First-principles data

Q: What does r²SCAN give for WPN3 (C2/c)?
A: The volume is 10.0 Å³/atom.

Q: What does r²SCAN give for NaTl2 (P6/mmm)?
A: The volume is 28.3 Å³/atom.

Q: What does r2SCAN+rVV10 give for ScSiTe3 (R-3)?
A: The volume is 30.5 Å³/atom.

Q: What does r²SCAN give for Cu4TiSe4 (P-42m)?
A: The volume is 20.4 Å³/atom.

Task: estimate the r²SCAN result for Fe3CuBe2Si2 (P-4m2).
Answer: volume 10.1 Å³/atom

Q: What does r²SCAN give for Hf3Co2In4 (P-6)?
A: The volume is 18.7 Å³/atom.

Task: estimate the r²SCAN result for LuSc3Mn4Si4 (Pm).
Answer: volume 16.9 Å³/atom

Task: estimate the HSE06 result for CsZn2(BO3)Cl2 (R32).
Answer: volume 23.4 Å³/atom

Task: estimate the r²SCAN result for LuY3AgAu3 (R-3m) (no spin).
Answer: volume 22.8 Å³/atom

Q: What does PBE give for tetragonal strontium ferromolybdate (I4/m)?
A: The volume is 12.6 Å³/atom.
As measured, Sr2FeMoO6 (I4/mmm) has a volume of 12.28 Å³/atom (diffraction).

Q: What does r²SCAN give for Ca3N2 (calcium nitride) (F-43m)?
A: The volume is 18.9 Å³/atom.

Task: estimate the PBE result for ZrNi2Se (P6_3/mmc).
Answer: volume 14.9 Å³/atom